| Crystal | Space group | System | Functional | Remark | Result | expt. |
|---|---|---|---|---|---|---|
| BaCrF6 | R-3m | -1% biaxial strain in the (0001) plane | DFT (r2SCAN) | doubtful: the run may have ended in a false, metastable or unconverged electronic or spin state | lowest q = 0 optical phonon frequency ν_opt (minus sign if imaginary) -647.0 1/cm | - |
| Ni4GaAl3 | P4/mmm | - | DFT-PBEsol | - | density of states within about 0.2 eV of the Fermi energy 0.432 states/eV per atom; arithmetic mean of the Voigt and Reuss shear moduli 70.93 GPa; E_VRH 187.4 GPa; elastic constant C11 217.8 GPa; elastic constant C12 154.2 GPa; elastic constant C13 151.6 GPa | - |
| MgZnSe₂ | P-4m2 | under +1.5% shear between [100] and [001] | DD-r2SCANH | - | computed energy band gap 3.38 eV | - |
| LiBeP | R-3m | - | DFT (LDA) | - | mean atomic volume 12.8 Å3/atom | LiBeP (P4/nmm): volume = 13.15 Å³/atom (diffraction) |